yttrium gold silicide YAuSi (P-6m2, #187) by PBEsol => energy of formation -0.9 eV per atom
Ca-Pt compound Ca4Pt (Pm-3m, #221) by HISS => volume 37 Å³ per atom
In3Se2S2 (C2/m, #12) by HSE06 => elastic Debye temperature 258.8 K
MgLaNO (Pmc21) by HSE06 => computed band gap 2.1 eV
Na2HgSiS4 (I-42m, #121), -4.5% uniaxial strain along [110] by HISS => volume 23 Å³ per atom
Rh-Cu-In compound RhCu2In (P4/mmm, #123), +1.2% uniaxial strain along [001] by r2SCAN+D3(BJ)-ATM+SOC => computed band gap 0.0 eV
InGaNSb (Pmn21, #31) by PBEsol (remark: without LO-TO splitting) => top optical phonon 539 cm⁻¹
lanthanum zinc nitride LaZnN (P42/mmc, #131) by PBEsol => resistivity times mean free path, ρλ (in the basal plane) 11.65 10⁻¹⁶ Ω m², resistivity times mean free path, ρλ (along c) 24.40 10⁻¹⁶ Ω m², Poisson's ratio (Hill average) 0.284, longitudinal speed of sound in a polycrystal 4.975 km/s, transverse speed of sound in a polycrystal 2.730 km/s, elastic Debye temperature 347.9 K
Sn3SiGe4 (Amm2, #38), +0.5% biaxial strain in the (100) plane by PBEsol => density of states within about 0.2 eV of the Fermi level 0.086 states/eV per atom, energy relative to the unstrained cell 0.446 meV/atom, mean in-plane stress, positive in tension 0.541 GPa
scheelite-type CaMoO4 (I41/a, #88), -1% uniaxial strain along [001] by r2SCAN => energy relative to the unstrained cell 0.450 meV/atom, uniaxial stress, positive in tension -1.123 GPa
Sr3Sc2Cu2O5Se2 (I4/mmm) by PBEsol => computed smallest direct gap 1.563 eV [observed: band gap 2.9 eV]
strontium ruthenium indium oxide Sr2RuInO6 (Fm-3m, #225) by r2SCAN (remark: not the ground state; without LO-TO splitting) => top optical phonon 829 cm⁻¹
Pb2CdSnTe4 (P4mm) by HSE06 => lowest optical phonon at the zone centre (negative if imaginary) -48.19 cm⁻¹
Ba2Pt2SnSbGe4 (Amm2, #38) by r2SCAN => highest zone-centre vibration of the computed cell 212.1 cm⁻¹, energy of mixing from BaPtSnGe2 and BaPtSbGe2 in the I4mm structure 1.684 meV/atom
Hf-Ti-W-Zn compound HfTi5W2Zn4 (I4/mmm, #139) by HSE06 => density of states within about 0.4 eV of the Fermi level 0.605 states/eV per atom
HfZr3Al4 (Cm) by PBEsol => density of states within about 0.2 eV of the Fermi level 0.695 states/eV per atom, shear modulus (Hill average) 71.75 GPa, Young's modulus (Hill average) 178.6 GPa, Poisson's ratio (Hill average) 0.245, longitudinal speed of sound in a polycrystal 5.894 km/s, transverse speed of sound in a polycrystal 3.427 km/s
GeSi3O8 (Cmmm, #65) by PBEsol (remark: without LO-TO splitting) => top optical phonon 900 cm⁻¹
rubidium vanadium fluoride Rb2VF4 (I4/mmm, #139), -1% biaxial strain in the (001) plane by MACE-MPA-0+D3(BJ) (machine-learned potential) => volume 18 Å³ per atom
Ag2HgGeTe4 (I-4, #82), +1.5% biaxial strain in the (001) plane, other dimensions held by r2SCAN (remark: without LO-TO splitting) => top optical phonon 200 cm⁻¹
Ga3Al3Sb5As (P3m1, #156) by PET-MAD-S 1.6 (machine-learned potential) => volume 28 Å³ per atom
potassium aluminum sulfide KAlS2 (Ama2, #40) by SG4 => highest zone-centre vibration of the computed cell 534.0 cm⁻¹
thortveitite-type Sc2Ge2O7 (C2/m) by HSE06 => computed band gap 6.3 eV
Au-Ag-In-Sn compound Au2Ag2In3Sn5 (Fmm2, #42) by PET-MAD-S 1.6 (machine-learned potential) => energy of formation 0.0 eV per atom
La-Pt-Sn compound LaPtSn (P-6m2, #187), -3.6% biaxial strain in the (11-20) plane by rMS-RPBEl => volume 24 Å³ per atom [observed: unstrained LaPtSn (Pnma): volume 23.63 Å³/atom (diffraction)]
Sr2As2O2Te2Se (C2/m, #12) by DD-r2SCANH+SOC => computed band gap 1.1 eV
SrSiAs2 (I-42d) by PET-OMat-S (machine-learned potential) => shear modulus (Hill average) 16.52 GPa, Young's modulus (Hill average) 43.96 GPa, elastic constant C11 106.0 GPa, elastic constant C12 40.16 GPa, elastic constant C13 29.52 GPa, elastic constant C33 38.13 GPa
hafnium platinum zirconium nitride HfPt3Zr4N2 (Fmmm, #69) by r2SCAN+SOC => volume 17 Å³ per atom
Ag2Tl2S3Se (C2) by HSE06 => computed smallest direct gap 0.328 eV
barium palladium zinc silicide BaPdZn2Si (I4mm, #107) by r2SCAN => lattice constant a 4.403 Å, lattice constant c 10.64 Å, density 6.481 g/cm³, mean distance to the nearest neighbour 2.696 Å, shortest distance from Zn to its first shell of neighbours 2.559 Å, longest distance from Zn to its first shell of neighbours 2.666 Å
MgCu2SiTe4 (I-42m, #121) by mBJ => hole mass (harmonic mean over directions) 0.391 m_e
half-Heusler ScPdSb (F-43m, #216), +1.5% biaxial strain in the (001) plane by HSE06 => computed smallest direct gap 1.355 eV
Mg-Rh-Zn compound MgRhZn (Amm2, #38), +2% biaxial strain in the (100) plane by PBEsol => density of states within about 0.2 eV of the Fermi level 0.257 states/eV per atom, energy relative to the unstrained cell 8.130 meV/atom, mean in-plane stress, positive in tension 4.305 GPa